DFT results

| Compound | Symmetry | System | Method | Mean atomic volume [Å3/atom] | experiment |
|---|---|---|---|---|---|
| WMoO6 | Pm | -3% biaxial strain in the (001) plane | rVV10 | 13 | - |
| SnWS5 | C2 | - | PBEsol | 32 | - |
| trigonal GaAgO₂ | P3m1 | - | PBE | 14 | GaAgO2 (Pna21): volume = 13.59 Å³/atom (293 K, diffraction) |
| rhombohedral FeB₂N₃ | R32 | - | rev-vdW-DF2 | 9 | - |
| orthorhombic SnTiS₄ | Imma | uniaxially strained by -0.5% along [001] | PBE | 22 | - |
| TiS2 | P42/nmc | at 4 GPa | PBEsol | 17 | TiS2 (C2/m) at ambient pressure: volume = 39.12 Å³/atom (diffraction) |
| orthorhombic PdPt₅Ge₂Si | Amm2 | external pressure of 9 GPa | PBEsol | 14 | - |
| Na3ScAs2 | Cmmm | at 2 GPa | PBE | 28 | - |
| monoclinic ZnSnO₂ | C2/m | - | r²SCAN | 13 | - |
| InGa3O6 | R3 | +2.4% biaxial strain in the (0001) plane | PBEsol | 11 | - |
| tetragonal Zr₂PbBaO₆ | P4/mmm | external pressure of 3 GPa | PBEsol | 14 | - |
| Ag3CuI4 | P-43m | +1.6% biaxial strain in the (110) plane | GFN1-xTB (tight binding) | 35 | - |
| rhombohedral Au₄NaSb₂ | R3̄m | - | r²SCAN | 23 | - |
| monoclinic Nb₅TiC₃N₃ | Cm | -2.4% biaxial strain parallel to (010) | PET-MAD-S 1.6 (machine-learned potential) | 11 | - |
| rhombohedral InBBi₂ | R3m | - | PBEsol | 26 | - |
| tetragonal GaAgSr₂O₄ | P4/mmm | - | PBE | 16 | - |